Computed values

compound & space group & case & functional & remark & result & measured \\
\hline
rhombohedral LaCu$_2$Ga & R-3m & - & MACE-MPA-0 (machine-learned potential) & without LO-TO splitting & highest phonon wavenumber at q = 0 (without LO–TO splitting) 194 cm⁻¹ & - \\
tetragonal Cu$_2$CdGeTe$_4$ & I-42m & under uniaxial strain of +1.6% in the [001] direction & DFT-LDA & - & lowest optical-branch frequency at the BZ center (negative for an imaginary mode) 44.30 cm⁻¹ & - \\
orthorhombic cesium iodate & Pmn2$_1$ & - & GGA-PBEsol & - & cell parameter a 6.525 Å; lattice parameter b 4.583 Å; c lattice constant 6.533 Å; ρ 5.232 g/cm^3 & CsIO3 (cubic, Pm-3m): density = 4.85 g/cm³ \\
WFe2ScN & P4/mmm & - & optB88-vdW & - & theoretical bandgap energy 0.00 eV & - \\
orthorhombic MnAu$_5$ & Cmmm & - & r2SCAN meta-GGA & - & ΔH$_f$ -0.15 eV/atom & - \\
hexagonal strontium oxide & P6$_3$/mmc & - & r2SCAN meta-GGA & without LO-TO splitting & highest phonon wavenumber at q = 0 (without LO–TO splitting) 323 cm⁻¹ & SrO (Fm-3m): highest zone-centre phonon = 224 cm⁻¹ \\
Cr5S4 & I4/m & - & GGA-PBEsol & not the ground state & electronic density of states near the Fermi level (within about 0.2 eV) 0.907 states/eV per atom; spin polarization near the Fermi level 13.92 %; G$_{VRH}$ 90.15 GPa; polycrystalline Young's modulus (Hill) 220.5 GPa; stiffness matrix element C11 219.1 GPa; stiffness matrix element C12 86.61 GPa & - \\
trigonal ZrVI$_6$ & P-31m & at 4 GPa & r2SCAN+D3(BJ) & not the ground state & change in cell volume -16.05 % & - \\
Cs2VOF5 & I4mm & - & MACE-MPA-0 (machine-learned potential) & - & stiffness matrix element C44 0.82 GPa; ν$_{VRH}$ 0.400; polycrystalline longitudinal sound velocity 2.165 km/s; transverse elastic wave velocity in the polycrystal 0.884 km/s; θ$_D$ from elastic constants 104.8 K & - \\
orthorhombic Cd$_4$S$_3$Te & Pmn2$_1$ & - & PET-OMat-S (machine-learned potential) & - & mean atomic volume 28.4 A^3/atom & - \\
Cs2PtCl2Br2 & Pmm2 & - & DFT-LDA & - & mean high-frequency relative permittivity 2.829; long-wavelength index of refraction (isotropic average) 1.682 & - \\
RbK2TeF & P4/mmm & - & HLE17 & - & electron effective mass m* 0.35 m₀ & - \\